Computed values

Calculations on MoNi3 (space group Pmmm) with GAM yield a formation energy per atom of 0.06 eV atom⁻¹.
Calculations on LiSn2Cl5 (space group P1) (+3% biaxial strain in the (001) plane, other dimensions held) with hybrid DFT (HSE06) yield a calculated Eg (direct) of 3.566 eV.
Calculations on HfTa2Zn3 (space group P4/mmm) with DFT-PBEsol (remark: doubtful: the cell is unstable against strain in DFT) yield a second-order elastic constant C11 of 139.5 GPa, a second-order elastic constant C12 of 189.0 GPa, a second-order elastic constant C13 of 122.1 GPa, a second-order elastic constant C33 of 233.2 GPa and a second-order elastic constant C44 of 80.22 GPa.
With hybrid DFT (HSE06), we obtain for ZnHgSe2 (space group P21/m) a calculated band gap Eg of 1.19 eV.
Calculations on SnCdNa2SSe3 (space group Cm) with DFT-PBEsol yield a ΘD (elastic) of 121.4 K.
With LDA+SOC, we obtain for MgMnPt2N (magnesium manganese platinum nitride) (space group P4/mmm) (remark: not the ground state) a calculated band gap Eg of 0.00 eV.
Calculations on intermetallic AgCu4NiSn2 (space group Pm) (+2% biaxial strain in the (010) plane) with DFT (r2SCAN) yield an average volume per atom of 14.9 Å3/atom.
With DFT (r2SCAN), we obtain for rhodium (space group Fm-3m) (+2% uniaxial strain along [110]) an average volume per atom of 13.9 Å3/atom. Measurements on unstrained Rh (Fm-3m) find a volume of 13.75 Å³/atom (diffraction).
Calculations on Ag4CuCl5 (space group R3m) (+0.8% biaxial strain in the (0001) plane) with DFT-PBEsol (remark: doubtful: the gap is so narrow that the bands may be inverted) yield an electron effective mass m* of 0.22 m₀.
With mBEEF, we obtain for YCu2Ni2In (space group P-4m2) (remark: doubtful: it includes the strain energy of another functional's geometry) a formation energy per atom of -0.35 eV atom⁻¹.
Calculations on BaSiO3 (space group P212121) (+1.2% biaxial strain in the (001) plane) with DFT (r2SCAN) yield a maximum distance from Ba to its first-shell neighbors of 3.062 Å and a lattice strain Δd/d0 of the (001) planes of -1.031 %.
With mBEEF, we obtain for BeMgSi2As4 (space group I-4) (-3% biaxial strain in the (001) plane) a directionally averaged hole effective mass (harmonic mean) of 0.292 m₀, a strain energy Es of 15.48 meV/atom and a ⟨σ∥⟩ (tension positive) of -4.047 GPa.